Computed values

crystal; space group; case; functional; theoretical minimum direct energy gap [eV]; observed
GeSiN2O; Cm; -0.75% (001) biaxial strain; HSE06@PBE; 5.026; -
RbInS2; I-42d; -; GW (G0W0@PBE); 3.191; -
ordered Sn0.2Si0.3Ge0.5; I-4m2; -; HSE; 0.735; -
Li2TaNbO6; R-3; -1% uniaxial strain along [11-20]; GGA-PBE; 2.978; -
CsYHgSe3; Cmcm; +2% (001) biaxial strain; TASK; 2.562; unstrained CsYHgSe3 (orthorhombic, Cmcm): optical gap 2.54 eV (single crystal, (001) face)
InGa4AlAs6; P3m1; -1% uniaxial strain along [0001]; HSE06@PBE; 1.035; -
molybdenum(IV) selenide; -; 2D form, both in-plane lattice constants changed by -0.5%; PW91; 1.637; -
CsYCdSe3; Cmcm; +2% (010) biaxial strain; AM05; 2.235; CsYCdSe3 (Cmcm): optical gap 2.54 eV (for light along the 11.1 Å axis, at an unstated temperature, by optical absorption, on a single crystal)